First-principles data

compound; space group; system; method; remark; result; measured
ordered Sr0.5Ca0.5Ni2F6; C2/m; -; DFT-HSE06; -; largest spin moment on one atom 1.791 μB; -
ordered CuIn0.5Ga0.5O2; R-3m; -; vdW-DF3-opt2; -; computed smallest direct gap 1.006 eV; -
CaLaIr4As4; P4/mmm; (001) plane strained biaxially by +1.5%; vdW-DF-cx; -; computed band gap 0.0 eV; -
PdMn; P4/mmm; -; WC; doubtful: the run may have ended in a false, metastable or unconverged electronic or spin state; "density of states within about 0.4 eV of the Fermi level 0.544 states/eV per atom; largest spin moment on one atom 3.621 μB"; PdMn (CuAuI type, P4/mmm): ordered moment 4.4 μB (for Mn, 298 K, neutron diffraction)
In4SeS; P-3m1; -; DFT-HSE06; -; density of states within about 0.4 eV of the Fermi level 0.225 states/eV per atom; -
CaLaPt2Ni6B2; P6/mmm; (0001) plane strained biaxially by +1%; DFT-PBEsol; -; "reflectance at 589 nm 57.76 %; refractive index at 589 nm 3.389; extinction coefficient at 589 nm 3.582; refractive index at 193 nm 1.384; extinction coefficient at 193 nm 1.771"; -
CaGe2S3; I4/mmm; -; PET-OMAD-S (machine-learned potential); without LO-TO splitting; top optical phonon 290 cm-1; -
MgCu2GeSe4; I-4; -; PET-OMAD-S (machine-learned potential); -; "shear modulus (Hill average) 22.83 GPa; Young's modulus (Hill average) 60.98 GPa; elastic constant C11 79.36 GPa; elastic constant C12 51.43 GPa; elastic constant C13 52.76 GPa; elastic constant C33 82.90 GPa"; -
RbLiWO4; P6_3; lattice parameters set to RbLiCrO4 values; B1WC; -; computed smallest direct gap 6.489 eV; -
scheelite-type SrMoO4; I4_1/a; under 16 GPa; DFT-PBEsol; -; volume 12 Å³/atom; SrMoO4 (I41/a) at ambient pressure: volume 14.64 Å³/atom (298 K, diffraction)
Ti6Sb2O; C2/m; -; HISS; -; computed band gap 0.0 eV; -
AuBe5-type UNi5; -; (001) in-plane biaxial strain of +3%, no out-of-plane cell relaxation; DFT-PBEsol; -; "energy relative to the unstrained cell 30.16 meV/atom; mean in-plane stress, positive in tension 12.10 GPa"; -
KNbO3; Pm-3m; under 12 GPa; WC; -; mean electron mass 0.37 m_e; -
AgLiAl2Te4; I-4; -; DFT-PBEsol; -; energy of formation -0.5 eV/atom; -
Ag3AuIn8; Ibam; -; DFT-r2SCAN; -; "density 8.881 g/cm³; mean distance to the nearest neighbour 2.915 Å; lattice constant a 9.642 Å; lattice constant b 11.59 Å; lattice constant c 9.630 Å"; -
V3Mn4Ga; Pmmm; -; MACE-MPA-0 (machine-learned potential); -; bulk modulus 210 GPa; -
ordered Hf0.5Ti2.5Fe2Cu; I4/mmm; -; MACE-MPA-0 (machine-learned potential); -; lowest optical phonon at the zone centre (negative if imaginary) 77.56 cm⁻¹; -
ZrTiCo2; Fm-3m; -; DFT-PBEsol; -; "elastic constant C12 129.0 GPa; elastic constant C44 36.34 GPa; largest spin moment on one atom 0.539 μB; Poisson's ratio (Hill average) 0.394; longitudinal speed of sound in a polycrystal 5.072 km/s; transverse speed of sound in a polycrystal 2.119 km/s"; -
In4Ga2Te3Se3; P3m1; +1.2% biaxial strain in the (0001) plane; PET-MAD-S 1.6+D3(BJ) (machine-learned potential); -; "energy relative to the unstrained cell 2.121 meV/atom; mean in-plane stress, positive in tension 0.918 GPa"; -
C6N6Se3; P2_1; under 2 GPa; r2SCAN+D3(BJ); -; computed smallest direct gap 0.769 eV; -
L12 Pt3In; -; +1.6% [110] uniaxial strain; DFT-PBEsol; -; volume 16 Å³/atom; unstrained Pt3In (Pm-3m): volume 15.86 Å³/atom (diffraction)
Co3Ni2Si5; P4/mmm; -; DFT (LDA); -; net moment 0.1 μB/atom; -
Te2As2Se; R-3m; -; PET-MAD-S 1.6+D3(BJ) (machine-learned potential); -; "shear modulus (Hill average) 18.75 GPa; Young's modulus (Hill average) 46.84 GPa; elastic constant C11 75.12 GPa; elastic constant C12 22.21 GPa; elastic constant C13 16.64 GPa; elastic constant C33 37.01 GPa"; -
Gd2AgZn; P4/mmm; -2% biaxial strain in the (001) plane; DFT-r2SCAN; -; net moment 3.8 μB/atom; -